Computed values

| formula | symmetry | system | theory | remark | calculated lowest direct band-gap energy E_dir [eV] | experiment |
|---|---|---|---|---|---|---|
| SnSSe | C2 | - | HSEsol | - | 1.234 | - |
| ZnV2O6 (zinc metavanadate) | C2 | (001) biaxial strain, ε = +0.8% | PBE0 | doubtful: this method may have relaxed the cell to another structure than the given one | 4.867 | unstrained ZnV2O6 (C2/m): smallest direct gap 2.6 eV (powder, diffuse reflectance) |
| Cd4ZnSe4Te | R3m | - | HSEsol | - | 0.628 | - |
| wurtzite ZnS | P63mc | - | r²SCAN | - | 2.806 | band gap 3.91 eV (2H, 2 K, gap at Gamma) |
| Ca2AsF | P-3m1 | - | PBE+D3(BJ) | doubtful: the gap is so narrow that the bands may be crossed or inverted | 0.019 | - |
| Mo2S2SeTe | P3m1 | (0001) biaxial strain, ε = -1% | HSE06 | - | 1.792 | - |
| SiGe | R-3m | (11-20) biaxial strain, ε∥ = -1.5%, ε⊥ = 0 | LDA | - | 1.079 | - |
| Rb3NbO8 | I-42m | on the lattice of K3NbO8 | PBE0@PBE | - | 6.168 | - |
| Ba3Ti2SnO9 | Cmmm | - | PBE+U | - | 2.707 | - |
| Sc3InN4 | R-3m | - | LDA | - | 1.543 | - |
| K2BiSbF12 | Cmmm | -1.5% uniaxial strain along [100] | PBE+D3(BJ) | - | 3.236 | - |
| ilmenite-type LiNbO3 | R-3 | - | PBE | - | 4.001 | LiNbO3 (R3c): smallest direct gap 4.12 eV (optical absorption) |
| Pb3HfTi2O9 | Pm | - | r²SCAN | - | 2.562 | - |
| Zr3TiO8 | P-4m2 | P = 2.5 GPa | revPBE | - | 2.308 | - |
| Rb2TiF6 (rubidium hexafluorotitanate) | P-3m1 | - | HSE03 | - | 6.657 | - |
| BaSrHf2O6 | Fm-3m | (001) biaxial strain, ε = -2.4% | AM05 | - | 3.639 | - |